Benchmark for K2ZnCr4O14·2H2O (P-1)

Volume: calculated: r²SCAN 13.42 Å³/atom; r2SCAN+rVV10 12.98 Å³/atom | measured: 13.58 Å³/atom (diffraction)